DFT results

DFT (PBEsol) gives InGaAl₂Sb₄ (Pmm2, #25) a calculated band gap of 0.45 eV.

PET-OMat-S (machine-learned potential) gives Zr2Hf3N5 (R-3m) a shear modulus (Hill average) of 133.4 GPa, a Young's modulus (Hill average) of 339.0 GPa, an elastic constant C11 of 415.3 GPa, an elastic constant C12 of 148.5 GPa, an elastic constant C13 of 175.6 GPa and an elastic constant C33 of 382.5 GPa.

r2SCAN meta-GGA predicts that trigonal Se (P3121) (at 1 GPa) has a volume of 26.8 Å³ per atom. Measurements on Se (P3121) at ambient pressure find a volume of 27.26 Å³/atom (diffraction).

r2SCAN meta-GGA predicts that TiTaGe2Si2 (F222) (-2.25% uniaxial strain along [100]) has a density of states within about 0.2 eV of the Fermi level of 0.259 states/eV per atom, an energy relative to the unstrained cell of 8.060 meV/atom and a uniaxial stress, positive in tension of -7.622 GPa.

DFT (PBEsol) predicts that Pb2NiWO6 (Fm-3m) (-1% uniaxial strain along [001]) (remark: doubtful) has a mean electron mass of 0.70 electron masses.

r2SCAN meta-GGA gives InGa2P3 (I-4m2) (-2.4% uniaxial strain along [100]) a lattice constant c of 17.08 Å, a density of 4.427 g/cm³, a mean distance to the nearest neighbour of 2.388 Å, a shortest distance from P to its first shell of neighbours of 2.356 Å, a longest distance from P to its first shell of neighbours of 2.521 Å and a mean transverse strain of 0.556 %.

DFT (PBE) predicts that ZrGeO₄ (Cmmm, #65) (lattice fixed to that of ZrSiO₄) has a hole mass (harmonic mean over directions) of 1.692 m_e.

DFT (PBEsol) gives AgCuAl₂ (P-6m2, #187) (+3% biaxial strain parallel to (10-10)) a lattice constant c of 8.640 Å, a density of 6.116 g/cm³, a mean distance to the nearest neighbour of 2.639 Å, a shortest distance from Al to its first shell of neighbours of 2.579 Å, a longest distance from Al to its first shell of neighbours of 2.935 Å and a strain normal to the (10-10) plane of -2.228 %.

PBE0@PBE predicts that HfO2 (P42/nmc) has a calculated band gap of 7.23 eV. In experiments on HfO2 (monoclinic, P21/c), the band gap is 5.7 eV.

PBE0@PBE gives K₃TaO₈ (I-42m, #121) (-0.8% biaxial strain parallel to (001)) a calculated band gap of 6.32 eV.

LAK predicts that LaYAl2O6 (R32) has a volume of 10.8 Å³ per atom.

MACE-MPA-0 (machine-learned potential) predicts that ordered Ge₀.₂₅Si₀.₇₅O₂ (Cmmm, #65) has a volume of 8.5 Å³ per atom.

GLLB-SC gives KBiTi₂O₆ (Fm-3m, #225) (pressure: 2 GPa) a mean electron mass of 0.38 electron masses.

PET-MAD-S 1.6 (machine-learned potential) predicts that NaYF₄ (R-3m, #166) has a bulk modulus of 58 GPa.

DFT (PBEsol) gives Cd2GeSiN4 (P21) a density of 6.364 g/cm³, a mean distance to the nearest neighbour of 1.898 Å, a lattice constant a of 5.505 Å, a lattice constant b of 5.337 Å, a lattice constant c of 6.778 Å and a β of the conventional cell of 90.36 °.

HSE06@PBE gives Mg₃ZnS₂Se₂ (I4/mmm, #139) (under uniaxial strain of +1.5% in the [100] direction) a calculated smallest direct gap of 1.974 eV.